When Rh replacing Ni (RhNi) in C15 YNi₂ (1-in-16 replacement) is calculated with DFT (PBE), the lattice parameter along the a axis is 7.212 Å, the average distance from the dopant site to its 6 nearest neighbors is 2.608 Å and the relative change in volume per atom is 0.987 %.
When TiAlN₂ (P3m1, no. 156) is calculated with DFT (PBEsol), the frequency of the lowest Γ-point optical mode (negative values denote imaginary frequencies) is 188.9 1/cm.
We ran DFT (PBE) on an AgIn(112̄0) slab (P6̄m2, no. 187) (4.9 Å thick film) and found that its avg. NN distance rNN is 2.872 Å, its height difference between the highest and lowest nuclei in the film is 3.689 Å and its minimum interatomic distance is 2.828 Å.
We ran AM05 on a neutral Ta vacancy in Ba2ZrTaO6 (Fm-3m) (40-atom cell, from the pure elements) (remark: doubtful: it includes the strain energy of another functional's geometry) and found that its defect formation energy is 5.66 eV.
When HfSnS₃Se (P3m1, no. 156) is calculated with PBE+D3(BJ), the calculated maximum bandgap in the neighbourhood of the Fermi energy is 0.457 eV and the calculated gap between the highest occupied and lowest unoccupied levels is 0.457 eV.
When a CdCrSe₂(112̄0) slab (R3m, no. 160) (6.2 Å thick film) is calculated with WC, the magnetization M is 1.00 Bohr magnetons per atom.
We ran HSE06@PBE on a freestanding sheet of In₂PBr (Pmn2₁, no. 31) (2 ML) (remark: doubtful: the k-points may have missed a band edge, or a crossing of bands) and found that its calculated minimum vertical band gap is 1.696 eV.
We ran DFT (PBEsol) on W replacing Nb (WNb) in NbMoCN (P3m1, no. 156) (1-in-9 replacement) and found that its density of states within about 0.4 eV of the Fermi energy is 0.305 states/eV per atom.
We ran SevenNet-0 (machine-learned potential) on platinum(IV) sulfide (Pnnm, no. 58) (remark: doubtful: it relaxed to a cell whose proportions differ from the given one's by over 8%) and found that its mean atomic volume is 17.6 Å3/atom. Experiment gives PtS2 (P-3m1) a volume of 18.26 Å³/atom (diffraction).
We ran DFT (PBEsol) on a zinc-blende SiGe(110) slab (H-capped slab of thickness 7.9 Å) and found that its γ (relative to bulk and molecular H₂) is 0.259 J m⁻².
When Ga replacing Mg (GaMg) in B4 magnesia (1-in-18 replacement) is calculated with DFT (PBE), the ΔE_sub is 3.11 eV.
We ran DFT (PBEsol) on a neutral In antisite on the Mg site (InMg) in Mg₂In₃AlO₈ (R3̄m, no. 166) (28 atoms per supercell, pure elements as reference) and found that its defect formation energy is 3.53 eV.
When zircon-type hafnium orthosilicate is calculated with r2SCAN meta-GGA, the E_form is -3.45 eV per atom. Experimentally, it has a formation enthalpy of -2050.6 kJ/mol (hafnon (zircon structure), 298 K, drop solution calorimetry).
When the (11-20) surface of α-GeTe (R3m) (12.7 Å film) is calculated with DFT (PBEsol) (remark: doubtful: it includes the strain energy of another functional's geometry), the surface formation energy is 0.44 J m⁻².
We ran DFT (PBE) on In₂TaVO₈ (Amm2, no. 38) (remark: doubtful) and found that its reciprocal of the direction-averaged inverse hole effective mass is 2.485 m_e.
We ran DFT (PBEsol) on a (110)-oriented film of zinc(II) selenide (approximately 8 Å thick, with Te on the outermost Se sites) and found that its calculated minimum vertical band gap is 1.654 eV.
We ran DFT (PBE) on Se replacing Cl (SeCl) in Rb₂MoAgCl₆ (Fm3̄m, no. 225) (1-in-18 replacement) (remark: doubtful: it includes the strain energy of another functional's geometry) and found that its ΔE_sub is 1.68 eV.
When a freestanding sheet of WMoS₄ (Pm, no. 6) (2 ML) is calculated with HSE06@PBE (remark: doubtful), the E_vac − E_CBM is 3.76 eV.
We ran DFT (PBEsol) on Sb₄Se₃Te₃ (P1̄, no. 2) and found that its lattice parameter along the a axis is 4.139 Å, its lattice constant b is 7.121 Å and its lattice parameter c is 10.23 Å.
When a (110)-oriented film of strontium difluoride (thickness ≈ 8 Å) is calculated with DFT (PBEsol), the valence band maximum below the vacuum level is 6.61 eV.
We ran revPBE on MnFeCo6Si8 (R3) (remark: doubtful: it includes the strain energy of another functional's geometry) and found that its E_mix (ref. FeCo₃Si₄ and MnCo₃Si₄, both R3) is 1.823 meV atom⁻¹.
When the (110) surface of AlN (Fm-3m) (12.9 Å film) is calculated with WC (remark: doubtful: it includes the strain energy of another functional's geometry), the surface formation energy is 3.34 J m⁻².
We ran rev-vdW-DF2 on Sc replacing Hf (ScHf) (site 3 of 3) in Hf₃S₅Se (P3m1, no. 156) (1-in-12 replacement) (remark: doubtful) and found that its calculated maximum bandgap in the neighbourhood of the Fermi energy is 0.401 eV. In the lab, undoped Hf3S5Se (alloy, P-3m1) shows a band gap of 1.73 eV (300 K, optical absorption edge).
We ran PW91 on MgEu (Pm3̄m, no. 221) and found that its magnetization M is 3.58 Bohr magnetons per atom.
We ran PBE+D3(BJ) on Ge substituting for Al (site 3 of 4) in Al4TeSeS2 (P3m1) (1 in 16) and found that its ΔE_sub is 0.93 eV.
When an AlB2-type zirconium boride(112̄0) slab (7.8 Å thick film) is calculated with RPBE, the E_vac − EF is 3.56 eV. Experimentally, ZrB2 (P6/mmm) has a work function of 3.67 eV (extrapolated to 0 K; increases linearly with temperature, thermionic emission).
We ran DFT-LDA on a sheet of orthorhombic GeS (Pnma) (2 layers) (remark: doubtful) and found that its energy of cleavage is 0.57 J m⁻².
We ran DFT (PBE) on Sr₂Pt₃O₈ (R3̄m, no. 166) and found that its reciprocal of the direction-averaged inverse hole effective mass is 2.208 m_e.
We ran DFT-LDA on In₂AlAs₃ (I4̄m2, no. 119) (remark: doubtful: it includes the strain energy of another functional's geometry) and found that its E_form is -0.26 eV per atom.
When Zr replacing Hf (ZrHf) in hafnium mononitride (P6₃/mmc, no. 194) (-3% equibiaxial strain parallel to (0001), Zr doping level 25%) is calculated with r2SCAN meta-GGA, the density of states within about 0.4 eV of the Fermi energy is 0.267 states/eV per atom.
When a ZnSiSb₂(112̄0) slab (R3m, no. 160) (4.3 Å thick film) is calculated with PET-OMat-S (machine-learned potential), the surface formation energy is 0.35 J m⁻².
When the (100) surface of ZrO2 (P42/nmc) (7.2 Å film) is calculated with DFT (PBEsol), the E_vac − E_CBM is 2.53 eV. Experimentally, ZrO2 (phase not stated) has an electron affinity of 2.5 eV.